Simulation summary

MnFe3 (C2/m) was studied in PBEsol, where its N(E) within ~0.2 eV of EF equals 1.597 states/eV per atom and its Fermi-surface average of vF equals 2.937 10⁵ m/s. Zr3Si5C8 (P3m1) (+1% uniaxial strain along [0001]) was studied in LDA, where its electron effective mass m* equals 0.82 m_e. Measurements on CoSb2 (P21/c) find a = 6.508, b = 6.388, c = 6.543 Å (powder, on the paper's own axes). Measurements on unstrained CoSb2 (P21/c) find a density of 8.34 g/cm³ (300 K). monoclinic cobalt diantimonide ((001) in-plane biaxial strain of +2%) was studied in PBEsol, where its length of lattice vector a equals 6.567 Å, its cell length b equals 6.448 Å, its c-axis lattice parameter equals 6.467 Å, its ρ_calc equals 8.335 g cm⁻³, its ⟨dNN⟩ equals 2.516 Å and its smallest first-neighbour distance of cobalt equals 2.490 Å. FeIr3Sn4 (R3) ((0001) in-plane biaxial strain of +0.8%) was studied in PBEsol (remark: not the ground state), where its V/N equals 17.0 Å^3/atom.